First-principles data

When HgSi2H6 (space group P21/c, no. 14) is calculated with r2SCAN+D4, the average volume per atom is 14.5 Å³ per atom.
When LiBF4 (space group Cmcm, no. 63) is calculated with DFT (r2SCAN), the average volume per atom is 10.3 Å³ per atom. In the lab, LiBF4 (P3121) shows a volume of 12.67 Å³/atom (200 K, diffraction).
When ScB2C2 (space group Pbam) is calculated with DFT (r2SCAN), the shear elastic modulus is 160 GPa and the modulus of elasticity in tension is 379 GPa.
When LiMg3Mn2Te6 (space group P1) is calculated with DFT (r2SCAN), the calculated band gap is 1.01 eV.
We ran r2SCANh on CaMg2Bi2 (space group P-3m1, no. 164) and found that its heat of formation is -0.74 eV per atom.
We ran r2SCAN+rVV10 on Rb4Tl4CaO5 (space group C2/m) and found that its calculated band gap is 1.19 eV.
When ThIrAl (space group Pnma, no. 62) is calculated with DFT-PBE, the mass density is 12.01 g/cm^3, the energy relative to competing phases is 18 meV per atom, the atomisation energy per atom is 6.62 eV per atom and the DOS(EF) is 0.58 per eV per atom.
We ran PBEsol, harmonic on Li2SiTeO6 (space group C2, no. 5) and found that its lowest Γ-point optical phonon frequency (PBEsol, negative if imaginary) is 39 cm^-1, its highest Γ-point phonon frequency without LO-TO splitting (PBEsol) is 791 cm^-1, its PBEsol-calculated frequency of the lowest-lying cell-doubling phonon (negative for an unstable mode) is 21 cm^-1, its PBEsol minimum phonon frequency ω_min (negative if imaginary, otherwise set to 0) is 0 cm^-1, its highest phonon frequency calculated with PBEsol is 803 cm^-1 and its ⟨ωph⟩ from PBEsol is 448 cm^-1.
We ran DFT (r2SCAN) on stannite CuZn2InS4 (space group I-42m, no. 121) and found that its mass density is 4.46 g/cm^3, its energy relative to competing phases is 5 meV per atom and its atomisation energy per atom is 3.43 eV per atom.
We ran DFT (r2SCAN) on LiAg3Bi2O6 (space group C2, no. 5) and found that its calculated band gap is 1.27 eV.
We ran DFT (r2SCAN) on K2Mn5O10 (space group C2/m, no. 12) and found that its mass density is 4.43 g/cm^3, its energy relative to competing phases is 5 meV per atom and its atomisation energy per atom is 4.80 eV per atom.
We ran DFT (r2SCAN) on Lu2YPt2 (space group P21/m, no. 11) and found that its magnetization M is 0.00 μ_B/atom.
We ran DFT (r2SCAN) on antiperovskite Sr3BiN and found that its calculated min. direct gap is 0.60 eV. When it is measured, the optical gap is 0.89 eV (at an unstated temperature, by diffuse reflectance, on a powder).
When NaMn4O8 (space group I4/m) is calculated with r2SCAN+U, the mass density is 4.43 g/cm^3, the energy relative to competing phases is 20 meV per atom and the DOS(EF) is 0.36 per eV per atom.
We ran PBEsol+DMFT at 600 K, paramagnetic on Mn3InO5 (space group R3m) (double counting: following, kelvin: 600) and found that its DMFT band gap in the paramagnetic phase is 0.9 eV, its largest long-time local moment (z component, paramagnetic DMFT) is 4.8 μB and its max. local √⟨m_z²⟩ (DMFT) is 4.84 μB.
We ran PBEsol+DMFT at 600 K with a fixed double counting on Fe3Pt (space group P4/mbm) (double counting: fixed, kelvin: 600) and found that its magnetic-ion share of the DMFT DOS at the gap edge where that share is smaller (0 if gapless or if a wide band sets the gap) is 0.0 %.
When Mn2Fe3Al3 (space group I4/mmm, no. 139) is calculated with DFT (r2SCAN), the average volume per atom is 12.7 Å³ per atom.
We ran DFT (r2SCAN) on U3Co3Sb4 (space group I-43d, no. 220) and found that its maximum magnetic moment on an individual atom is 2.01 μB, its magnetic polarization J is 0.17 T and its magnitude of the spin polarisation of the Fermi-level density of states is 100 %.
We ran DFT (r2SCAN) on LiHfTiO4 (space group Imma, no. 74) (non-spin-polarized) and found that its average volume per atom is 11.6 Å³ per atom.
We ran DFT-PBEsol on Pa3Sb4 (space group I-43d) and found that its heat of formation is -0.53 eV per atom.
We ran DFT (r2SCAN) on La2Ni6Zn9Al2 (space group R-3m, no. 166) and found that its heat of formation is -0.26 eV per atom.
When ReCoGa4 (space group F222, no. 22) is calculated with DFT (r2SCAN), the B0 is 171 GPa.
When Be2B2O5 (space group Ima2, no. 46) is calculated with DFT (r2SCAN), the high-frequency dielectric constant ε∞ (r2SCAN) is 2.75.
We ran DFT (r2SCAN) on Be2SiO4 (space group Pnnm) and found that its mass density is 3.59 g/cm^3, its energy relative to competing phases is 157 meV per atom and its atomisation energy per atom is 6.23 eV per atom. In experiments on Be2SiO4 (phenacite, R-3), the density is 2.98 g/cm³.
We ran r2SCAN+rVV10 on Cu2ZnMn3O8 (space group R-3m, no. 166) and found that its average volume per atom is 10.0 Å³ per atom.
We ran r2SCAN+rVV10 on LiSnBr3 (space group R3c, no. 161) and found that its mass density is 4.22 g/cm^3, its energy relative to competing phases is 25 meV per atom and its atomisation energy per atom is 3.08 eV per atom.
When Li2ZrTeO6 (space group R3, no. 146) is calculated with the RPA on the volume (on PBEsol's orbitals), the V0 (RPA) is 10.70 Å³ per atom. Measurements on it find a volume of 10.69 Å³/atom (diffraction).
We ran DFT-PBE on LiBaNbO4 (space group P63, no. 173) and found that its magnetization M is 0.00 μ_B/atom.
When SnP2S6 (space group R3, no. 146) is calculated with DFT-PBE, the heat of formation is -0.28 eV per atom.
We ran DFT (r2SCAN) on B19 TiPd (space group Pmma, no. 51) and found that its heat of formation is -0.55 eV per atom.
We ran DFT-PBE on ScFe6Ga6 (space group Immm) and found that its maximum magnetic moment on an individual atom is 1.93 μB, its magnetic polarization J is 0.70 T, its magnitude of the spin polarisation of the Fermi-level density of states is 36 % and its energy of the lowest non-ferromagnetic order relative to the ferromagnetic state is 13 meV per magnetic atom.
We ran DFT (r2SCAN) on Li3BO3 (space group P63/m, no. 176) and found that its mass density is 1.79 g/cm^3 and its atomisation energy per atom is 5.18 eV per atom.